Simulation summary

According to DFT (PBE), the (110) surface of Cs2NiF6 [Fm-3m] (9.4 Å film) has a VBM depth below vacuum of 7.21 eV. According to DFT (PBEsol), Mg3CdZn4O8 [R-3m] has a conduction-band effective mass of 0.22 mₑ. According to WC, rhombohedral aluminium sulfide (0001) [R-3c] (8.2 Å thick layer) has a VBM depth below vacuum of 7.30 eV. At the DFT (PBE) level, rock salt nickel hydride (001) (11.2 Å thick layer) (remark: doubtful) shows an electronic density of states near the Fermi level (within about 0.2 eV) of 0.494 states/eV per atom. According to PW91, CuAl2-type AgIn2 (remark: doubtful: it includes the strain energy of another functional's geometry) has an enthalpy of formation of -0.03 eV per atom. According to BLYP, β-tin nitride (0001) (8.6 Å thick layer) has a VBM depth below vacuum of 5.53 eV. In the lab, Sn3N4 (Fd-3m) shows an ionisation energy of 5.9 eV (film). At the DFT (PBEsol) level, substitutional gold on the zinc site in monoclinic Mg3Zn2O5 [C2/m] (1 in every 6 substituted) shows a cell spin magnetic moment of 1 μB and a max. atomic spin moment m_s of 0.459 μB. According to revTPSS, trigonal SnSi3 (10-10) [P-3m1] (H-terminated 3.5 Å slab) has a VBM depth below vacuum of 4.76 eV.